Calculated properties

formula; symmetry; system; experimental value; theory; mean atomic volume [Å³/atom]
NbSr5N5; Pbcm; -; volume 19.22 Å³/atom (diffraction); HSE06; 19.5
Zn2SiO4 phase III; -; -; Zn2SiO4 (R-3): volume 12.42 Å³/atom (diffraction); HSE06; 12.6
EuClF; P-62m; -; -; r²SCAN; 19.0
Ti2TlCBi2; P6_3/mmc; -; -; r²SCAN; 21.7
Be5Nb; P6/mmm; nonmagnetic calculation; -; r²SCAN; 9.5
AuCsI2; I4_1/amd; -; -; r²SCAN; 47.9
Tl3CrBrCl4; C2/c; -; -; r2SCAN+U+rVV10; 27.4
V2Cs3Br7; Cmmm; -; -; r2SCAN+U; 35.6
NiHf5Sb3; P6_3/mcm; -; -; r²SCAN; 19.9
V2CrAl2O11; P1; -; -; r²SCAN; 14.0
WNiLaNaO6; P2_1/m; -; -; r2SCAN+U; 11.9
NiZnO2; P4/mmm; -; -; r2SCAN+U+rVV10; 9.3
BaTlPO4; Pnma; -; -; HSEsol; 15.7
BiLiS2; I4_1/amd; -; -; PBE; 21.9
NiCrB2O6; P1; -; -; r2SCAN+U; 9.3
SnSiN2; Ima2; -; -; r²SCAN; 12.6
KLaO2; R-3m; -; volume 18.49 Å³/atom (diffraction); PBE; 19.0
orthorhombic perovskite VEuO3; -; -; -; r²SCAN; 11.3
rhombohedral YOCl; -; -; YOCl (P4/nmm): volume 16.75 Å³/atom (diffraction); r²SCAN; 19.9
KB6; Pm-3m; -; -; r²SCAN; 10.7
MnCaLi3N3; R-3; -; -; r²SCAN; 10.8
LiCuGe; Pnma; no spin; -; r²SCAN; 14.9
Sc2SbAsO6; R3; -; -; rev-vdW-DF2; 15.5
CaAc2S4; I-42d; -; -; r²SCAN; 25.5
AlCsI4; P6_3mc; -; -; r2SCAN+rVV10; 49.8
CrVO4H; Pm; -; -; r2SCAN+U+rVV10; 8.8
V2O5; C2/m; -; volume 12.42 Å³/atom (diffraction); r2SCAN+U; 12.8
RuNiBa2O6; Fm-3m; -; -; r²SCAN; 12.8
VCrMnS3; Cc; -; -; r²SCAN; 16.3
α-As2Se3; -; -; volume 25.93 Å³/atom (diffraction); r2SCAN+D4; 26.6
TiU2; P6/mmm; -; -; r²SCAN; 18.1
Mg2SiO4; Cmc2_1; -; Mg2SiO4 (Pnma): volume 10.37 Å³/atom (diffraction); r²SCAN; 8.7